Computed values

Na4 Pt1 Ru1 Sb4 (#12), +2.25% uniaxial strain along [010] by BLYP → density of states N(E) averaged over approximately E_F ± 0.2 eV 0.465 states/eV per atom
Co3 Mn2 S2 (#166), -4.5% biaxial strain in the (0001) plane by PBEsol → net magnetic moment μ 1.01 Bohr magnetons per atom
B7 N8 Sb1 (#187), on the lattice of AlB7N8 by LDA → density of states N(E) averaged over approximately E_F ± 0.4 eV 0.062 states/eV per atom
Cu3 In2 O6 Sc1 (#164) by PBEsol → ρ 5.832 g/cm^3, mean distance to the closest neighbouring atom 1.905 angstrom, cell parameter a 3.273 angstrom, lattice parameter c 17.22 angstrom, average nearest-neighbor distance at the 6-coordinate Sc site 2.131 angstrom
Nb1 O10 P2 Ta1 (#6) by PBE → average nearest-neighbor distance at the 5-coordinate P site 1.719 angstrom
Co2PdNiGe4 (Pm), +1.5% biaxial strain in the (001) plane by PBE → theoretical VBM–CBM gap 0.00 eV
Hf1 S6 Sn2, freestanding sheet by LDA → ionization energy 6.72 eV
Cu2 In5 (#139) by PBEsol → density of states N(E) averaged over approximately E_F ± 0.2 eV 0.448 states/eV per atom
In2GaP3 (I-4m2) by PBEsol → cell volume per atom 23.5 A^3/atom
γ-P3N5 (Imm2), +1.2% biaxial strain in the (001) plane by PBEsol → cell parameter a 2.650 angstrom, lattice parameter b 13.07 angstrom, lattice parameter c 4.393 angstrom, ρ 3.558 g/cm^3, mean distance to the closest neighbouring atom 1.669 angstrom, minimum first-shell distance around N 1.586 angstrom; vs experiment: P3N5 (Imm2): a = 2.613, b = 12.872, c = 4.4 Å (diffraction, on the paper's own axes); unstrained P3N5 (γ, Imm2): density = 3.65 g/cm³
Lu1 O2 Tl1 (#166) by PBE (remark: without LO-TO splitting) → highest-frequency Γ mode without LO–TO splitting 461 cm-1
Li4 O6 Ta1 Y1 (#5) by PBE → theoretical VBM–CBM gap 4.09 eV
Cl6 Cs2 Li1 Sc1 (#166), +2.4% biaxial strain in the (10-10) plane by WC → theoretical E_g^dir 3.785 eV
half-Heusler LuNiBi, -1.5% biaxial strain in the (001) plane, other dimensions held by MACE-MPA-0+D3(BJ) (machine-learned potential) → ΔE vs. the undeformed cell 7.527 meV atom⁻¹, average in-plane stress (σ_xx + σ_yy)/2 (tensile > 0) -3.983 GPa
FeCoPtNi (Pmmm) by PBEsol → cell parameter a 3.589 angstrom, lattice parameter b 3.617 angstrom, lattice parameter c 3.696 angstrom, ρ 12.76 g/cm^3, mean distance to the closest neighbouring atom 2.548 angstrom
Ge1 Hg1 O3 (#155), at 12 GPa by PBE (remark: doubtful) → density of states N(E) averaged over approximately E_F ± 0.2 eV 0.021 states/eV per atom